DFT results

| Crystal | Symmetry | Case | observed | Method | Remark | Result |
|---|---|---|---|---|---|---|
| AlCo<sub>8</sub>GaLa<sub>2</sub> | Immm | - | - | PBEsol+DMFT | - | largest lasting magnetic moment of any d shell in the paramagnetic regime 0.791 μ_B; max. instantaneous d moment 1.596 μ_B; quasiparticle mass enhancement factor m*/m<sub>b</sub> 2.425 |
| O<sub>4</sub>Rb<sub>4</sub>Ru | C2/m | - | - | GGA-PBEsol | - | minimum optical phonon frequency ω<sub>min</sub> at the Γ point (imaginary modes negative) 73.43 1/cm |
| w-BN | P63mc | - | BN (hexagonal layered, P63/mmc): smallest direct gap 6.36 eV (film, 300 K, photocurrent excitation spectroscopy) | HLE17 | - | theoretical min. direct gap 9.361 eV |
| Br<sub>4</sub>CdK<sub>2</sub> | C2/m | - | - | GGA-PBEsol | - | average volume per atom 31 Å³ per atom |
| CNSiZr | R3m | - | - | HSE | - | average volume per atom 10 Å³ per atom |
| AlCaH<sub>6</sub>Na | F-43m | - | - | r²SCAN | - | average volume per atom 10 Å³ per atom |
| Cd<sub>2</sub>Hg<sub>2</sub>S<sub>5</sub>Zn | I-4m2 | - | - | PBEsol0 | - | average volume per atom 24 Å³ per atom |
| Mg<sub>4</sub>SSe<sub>3</sub> | Pm-3m | +1.6% uniaxial strain along [110], other dimensions held | - | optPBE-vdW | - | strain energy 1.892 meV atom⁻¹; σ (uniaxial, tension positive) 1.897 GPa |
| Cu3SbS4 | P-43m | -2.4% uniaxial strain along [111] | unstrained Cu3SbS4 (I-42m): volume 19.55 Å³/atom (diffraction) | HSE | - | average volume per atom 19 Å³ per atom |
| L12 Pt<sub>3</sub>Ti | - | - | volume 14.80 Å³/atom (diffraction) | GGA-PBEsol | - | average volume per atom 15 Å³ per atom |
| tetragonal magnesium fluoride | - | +4.5% shear strain between [001] and [110] | unstrained MgF2 (P42/mnm): band gap 12.2 eV | GW (G0W0 from PBE) | - | theoretical band gap 11.3 eV |
| Ag<sub>2</sub>BaCa<sub>3</sub>Ir<sub>2</sub>N<sub>2</sub> | Fmmm | - | - | rev-vdW-DF2 | doubtful: it includes the strain energy of another functional's geometry | formation energy referenced to the P4/mmm phases of Ba<sub>2</sub>IrAgN and Ca<sub>2</sub>IrAgN 49.26 meV atom⁻¹ |